Simulation summary

Q: What does HSE06 hybrid DFT give for Fr2TlGaCl6 (Fm-3m, cubic)?
A: The theoretical least direct gap is 4.02 eV, the theoretical band gap with spin-orbit coupling is 3.20 eV and the theoretical least direct gap with spin-orbit coupling is 3.92 eV.

Task: estimate the HSE06 hybrid DFT result for GdBiO3 (Cm).
Answer: theoretical least direct gap 4.25 eV and theoretical band gap with spin-orbit coupling 3.95 eV
Experiment gives GdBiO3 (fluorite-type cubic, Fm-3m) a band gap of 2.25 eV (powder, UV-Vis diffuse reflectance).

Q: What does HSE06 hybrid DFT give for Na3EuBr6 (R3, rhombohedral)?
A: The theoretical least direct gap is 1.56 eV.

Task: estimate the HSE06 hybrid DFT result for stibnite Sb2S3 (Pnma).
Answer: theoretical least direct gap 1.97 eV, theoretical band gap with spin-orbit coupling 1.77 eV and theoretical least direct gap with spin-orbit coupling 1.83 eV
Measurements on it find a smallest direct gap of 1.72 eV (single crystal, optical absorption) and a band gap of 1.68 eV.

Q: What does HSE06 hybrid DFT give for KTeOF3 (P4_2/n, tetragonal)?
A: The theoretical least direct gap is 5.77 eV, the theoretical band gap with spin-orbit coupling is 5.69 eV and the theoretical least direct gap with spin-orbit coupling is 5.72 eV.

Task: estimate the HSE06 hybrid DFT result for AlP3O9 (P-3c1).
Answer: theoretical least direct gap 7.79 eV and theoretical band gap with spin-orbit coupling 7.76 eV

Q: What does HSE06 hybrid DFT give for Li3Sc3ZrSe8 (R-3m)?
A: The theoretical least direct gap is 1.66 eV, the theoretical band gap with spin-orbit coupling is 1.50 eV and the theoretical least direct gap with spin-orbit coupling is 1.50 eV.

Q: What does HSE06 hybrid DFT give for FeZrI6 (P-31m)?
A: The theoretical least direct gap is 2.66 eV and the theoretical band gap with spin-orbit coupling is 2.37 eV.

Q: What does HSE06 hybrid DFT give for Li4Sn3O8 (R-3m, rhombohedral)?
A: The theoretical least direct gap is 4.43 eV, the theoretical band gap with spin-orbit coupling is 4.43 eV and the theoretical least direct gap with spin-orbit coupling is 4.43 eV.

Task: estimate the HSE06 hybrid DFT result for CoNbTe2 (P21/c).
Answer: theoretical least direct gap 0.33 eV

Q: What does HSE06 hybrid DFT give for Cs2LiLaF6 (Fm-3m, cubic)?
A: The theoretical least direct gap is 9.41 eV and the theoretical band gap with spin-orbit coupling is 9.13 eV.

Q: What does HSE06 hybrid DFT give for CuCrZrS4 (P2/m)?
A: The theoretical least direct gap is 0.90 eV.

Q: What does HSE06 hybrid DFT give for C4H10I3NOPb (P2_12_12_1, orthorhombic)?
A: The theoretical least direct gap is 4.11 eV, the theoretical band gap with spin-orbit coupling is 3.06 eV and the theoretical least direct gap with spin-orbit coupling is 3.19 eV.

Q: What does HSE06 hybrid DFT give for Rb4OsO4 (C2/m)?
A: The theoretical least direct gap is 2.17 eV.

Task: estimate the HSE06 hybrid DFT result for Ba4Po3O10 (I4/mmm, tetragonal).
Answer: theoretical least direct gap 0.27 eV and theoretical band gap with spin-orbit coupling 0.00 eV

Task: estimate the HSE06 hybrid DFT result for K3Rh2Cl9 (P6_3/mmc, hexagonal).
Answer: theoretical least direct gap 2.94 eV and theoretical band gap with spin-orbit coupling 2.88 eV